- cubic MgHg3O4 (magnesium mercury oxide) (#215): DFT (r2SCAN) (remark: without LO-TO splitting) highest zone-center phonon frequency 499 cm-1
- tetragonal intermetallic CoIrAg (#107), keeping the CoNiAg lattice: DFT-PBEsol (remark: without LO-TO splitting) highest zone-center phonon frequency 303 cm-1
- tetragonal K2BaTa2O7 (potassium barium tantalum oxide) (#139): hybrid DFT (HSE06) (remark: without LO-TO splitting) highest zone-center phonon frequency 835 cm-1
- cubic Y6AlGaN2 (yttrium aluminum gallium nitride) (#225), +6.75% shear, axes [110] and [001]: hybrid DFT (HSE06) (remark: without LO-TO splitting) highest zone-center phonon frequency 441 cm-1
- monoclinic intermetallic ZrZnGa (#12): DFT-PBEsol (remark: without LO-TO splitting) highest zone-center phonon frequency 258 cm-1
- tetragonal KLi2CuO2 (potassium lithium copper oxide) (#139): SOGGA (remark: without LO-TO splitting) highest zone-center phonon frequency 640 cm-1
- AgAlSeTe (I212121): PET-MAD-S 1.6 (machine-learned potential) (remark: without LO-TO splitting) highest zone-center phonon frequency 336 cm-1
- Cd2Hg2ZnSe5 (Cm), +0.75% biaxial strain in the (001) plane: Stillinger-Weber (force field) (remark: without LO-TO splitting) highest zone-center phonon frequency 300 cm-1
- Mg2Cd4Se5Te (P3m1): PET-OMat-S (machine-learned potential) (remark: without LO-TO splitting) highest zone-center phonon frequency 281 cm-1
- cubic barium aluminum niobate (#225), uniaxially strained by +1.2% along [111]: DFT (r2SCAN) (remark: without LO-TO splitting) highest zone-center phonon frequency 753 cm-1
- orthorhombic intermetallic Nb5Ni (#65), under 10 GPa pressure: DFT-PBEsol (remark: without LO-TO splitting) highest zone-center phonon frequency 275 cm-1
- cubic intermetallic SrMgIn2 (#225): optPBE-vdW (remark: without LO-TO splitting) highest zone-center phonon frequency 133 cm-1
- tetragonal Ga2SbBi (#122): DFT-PBEsol (remark: without LO-TO splitting) highest zone-center phonon frequency 209 cm-1
- rhombohedral Ca2SSe (#166), (0001) biaxial strain, ε = +0.75%: DFT-PBEsol (remark: without LO-TO splitting) highest zone-center phonon frequency 262 cm-1
- tetragonal HfMoNi2Ge4 (hafnium molybdenum nickel germanide) (#99): PET-OMat-S (machine-learned potential) (remark: without LO-TO splitting) highest zone-center phonon frequency 270 cm-1
- trigonal Ti3VC2As2 (#156): PET-OMAD-S (machine-learned potential) (remark: without LO-TO splitting) highest zone-center phonon frequency 616 cm-1
- Ni2Al (I4/mcm), at 8 GPa: DFT (r2SCAN) (remark: without LO-TO splitting) highest zone-center phonon frequency 585 cm-1
- hexagonal scandium oxysulfide (#194): DFT-PBEsol (remark: without LO-TO splitting) highest zone-center phonon frequency 605 cm-1
- hexagonal intermetallic Ti6HfAl (#187), (0001) biaxial strain, ε = -0.5%: PET-OMat-S (machine-learned potential) (remark: without LO-TO splitting) highest zone-center phonon frequency 246 cm-1
- trigonal Sn3S2Se2Te2 (#156): r2SCAN+D3(BJ) (remark: without LO-TO splitting) highest zone-center phonon frequency 300 cm-1
- CdI2-type silicon disulfide: BEEF-vdW (remark: without LO-TO splitting) highest zone-center phonon frequency 564 cm-1; vs measured: SiS2 (bulk chain structure of edge-sharing tetrahedra, Ibam): highest zone-centre phonon 630 cm⁻¹ (Raman)
- trigonal Ge3SeTe2 (#156), (0001) biaxial strain, ε = -1.2%: DFT-PBEsol (remark: without LO-TO splitting) highest zone-center phonon frequency 189 cm-1
- orthorhombic intermetallic PtPd2 (#63): DFT (r2SCAN) (remark: without LO-TO splitting) highest zone-center phonon frequency 214 cm-1
- Pb6S5 (C2/m), +2% biaxial strain in the (001) plane, other dimensions held: DFT-PBEsol (remark: without LO-TO splitting) highest zone-center phonon frequency 218 cm-1
- orthorhombic intermetallic W2Nb (#63), ε_biax = +2.4% in the (100) plane, all other strains zero: DFT (r2SCAN) (remark: without LO-TO splitting) highest zone-center phonon frequency 234 cm-1
- triclinic PCl2Br (#1): HSE06+D3(BJ) (remark: without LO-TO splitting) highest zone-center phonon frequency 488 cm-1
- rocksalt strontia, uniaxially strained by -0.8% along [111]: DFT (r2SCAN) (remark: without LO-TO splitting) highest zone-center phonon frequency 217 cm-1; vs measured: unstrained SrO (Fm-3m): highest zone-centre phonon 227 cm⁻¹ (infrared dielectric response)
- rhombohedral CsSbSTe (#160): DFT (LDA) (remark: without LO-TO splitting) highest zone-center phonon frequency 217 cm-1
- tetragonal CdHg3Te4 (cadmium mercury telluride) (#121): PET-OMAD-S (machine-learned potential) (remark: without LO-TO splitting) highest zone-center phonon frequency 148 cm-1
- Sc4Se3SCl4 (Fmm2), +1% biaxial strain in the (001) plane: r2SCAN+D3(BJ) (remark: without LO-TO splitting) highest zone-center phonon frequency 325 cm-1
- tetragonal Ga3BAs4 (#115): GFN1-xTB (tight binding) (remark: without LO-TO splitting) highest zone-center phonon frequency 515 cm-1
- YLuPSbO8 (I-4m2), on the lattice of YLuPAsO8: DFT (r2SCAN) (remark: without LO-TO splitting) highest zone-center phonon frequency 1083 cm-1